DFT results

According to Boltzmann equation in r2SCAN, with Sr's mass set to 138.9, Al₂La₂O₇Sr (#107) (temperature: 300, mass of: Sr, mass: 138.9) has a directionally averaged κ_L at room temperature from the r2SCAN phonon BTE with one element's mass altered of 8.14 W m-1 K-1, a maximum directional κ_L at room temperature from the r2SCAN phonon Boltzmann transport equation with one element's mass modified of 9.47 W m-1 K-1, a r2SCAN BTE phonon thermal conductivity κ_ph in the direction of poorest heat conduction at room temperature, with one element assigned a different mass of 5.46 W m-1 K-1, a κ_L,max/κ_L,min at room temperature (r²SCAN, BTE, mass of one element modified) of 1.74, a r2SCAN BTE isotope-pure κ_ph at room temperature, averaged over directions, with one element assigned a different mass of 8.15 W m-1 K-1 and a mean phonon Γ/ω at room temperature (r2SCAN BTE, atomic mass of one species altered) of 2.03 %.

According to r2SCAN, at 300 K with vibrations, beta-B₂O₃ has an equilibrium volume at room temperature (r2SCAN + phonons) of 7.56 Å³/atom. As measured, B2O3 (P3121) has a volume of 9.05 Å³/atom (diffraction).

At the r²SCAN level, CuZn (#198) shows a bulk modulus B of 125 GPa. Experiment gives CuZn (Pm-3m) a bulk modulus of 116.2 GPa (from measured elastic constants).

According to r²SCAN, Al₂CuS₄ (#227) has a G-modulus of 35 GPa and an E-modulus of 94 GPa.

According to PBEsol, Pb₂Pd₃Sb (#194) has an enthalpy of formation of -0.32 eV per atom.

According to Boltzmann equation in r2SCAN+rVV10, Hg2CdZnS4 (P-42m) (temperature: 300) has an average κ_L at room temperature (BTE, r2SCAN) of 1.04 W m-1 K-1, a lattice thermal conductivity along the least conductive direction at room temperature (BTE, r2SCAN) of 0.73 W m-1 K-1, a ratio of maximum to minimum directional lattice thermal conductivity at room temperature from the Boltzmann transport equation with the r2SCAN functional of 1.61, a mean fractional phonon linewidth ⟨Γ/ω⟩ at room temperature from vdW-corrected r²SCAN of 4.3 % and a fractional contribution of intermode tunnelling to κ_ph at room temperature from the phonon Boltzmann equation in r2SCAN of 12.66 %.

According to HSE06, MgNiO₇P₂ (#1) (remark: the magnetic order is undecided) has a net magnetization of 0.00 μ_B/atom.

According to r²SCAN, SnGeSi2 (Pna21) has a volumetric mass density of 4.29 g/cm^3, a signed distance to the hull of all other phases (positive above) of 73 meV/atom and a cohesive energy of 4.05 eV per atom.

At the r²SCAN level, S₄Sc₆Zn (#63) shows a hyperbolic window width ΔE of 0.00 eV, a CIELAB chroma of 14, a CIE 1976 lightness (L*) of 75, an a* of 6, a CIELAB yellow-blue coordinate b* of 13 and a smallest eigenvalue of the plasma frequency tensor of 2.19 eV.

At the r2SCAN+rVV10, from the Fermi surface level, Nb₄NiP (#124) shows a mean plasma frequency of 2.94 eV.

According to B3LYP, AlC₂LiN₄ (#122) has a volume per atom of 13.0 Å³/atom.

At the HSE06 level, LaBiTh2O4 (P4/nmm) shows a calculated VBM–CBM gap of 1.04 eV.

According to HSE06, MgAl2SiP4 (Pmn21) has a calculated direct band gap of 2.70 eV, a volumetric mass density of 2.31 g/cm^3 and a signed distance to the hull of all other phases (positive above) of 6 meV/atom.

At the r²SCAN level, Fe₃Pd (211) (#225) shows a surface energy of 2.16 J/m².

At the Boltzmann equation in r2SCAN+rVV10, with Li's mass set to 23 level, LiS₂Sc (#156) (temperature: 300, grain: 20, mass of: Li, mass: 23.0) shows a direction-averaged κ_L (20 nm grains, 300 K, r²SCAN phonon BTE, one element's mass changed) of 3.06 W m-1 K-1.

At the r²SCAN level, vasilite (Pd₁₆S₇) shows a hyperbolic window width ΔE of 0.00 eV, a CIELAB chroma of 8, a CIE 1976 lightness (L*) of 73, an a* of -2, a CIELAB yellow-blue coordinate b* of 7 and a smallest eigenvalue of the plasma frequency tensor of 1.89 eV.

At the r2SCAN+rVV10 level, GaKTe₂ (#140) shows a net magnetization of 0.00 μ_B/atom.

At the the Boltzmann equation for a metal (r2SCAN, scaled by Ziman's formula, with PBEsol's spin-orbit correction) level, BHf₂Sn (#194) (spin-orbit: if heavy) shows a Ziman resistivity ρ_e-ph at T = 77 K (r²SCAN plus SOC correction, if any) of 2.74 micro-ohm cm.

According to r²SCAN, the (0001) surface of NaNb3O5F6 (P6322) has a surface energy of 0.26 J/m².

According to PBE0, FeO₂Zn (#115) has a calculated direct band gap of 1.60 eV, a volumetric mass density of 5.24 g/cm^3 and a signed distance to the hull of all other phases (positive above) of 25 meV/atom.

According to r2SCAN+U, CrLiO₂ (#227) has a bulk modulus B of 146 GPa. Experiment gives CrLiO2 (R-3m) a bulk modulus of 161 GPa.

At the HSE06, of the electrons alone, at long wavelengths level, AgCdNbO₆Ti (#146) shows a Δn of 0.133 and a refraction index of 2.289.

According to r²SCAN, Ga₂GeMgN₄ (#121) has a high-frequency dielectric constant ε_∞ (r2SCAN) of 5.13.

At the r²SCAN level, ferroelectric LiO₃Ta shows a volume per atom of 10.5 Å³/atom. Measurements on it find a volume of 10.56 Å³/atom (diffraction).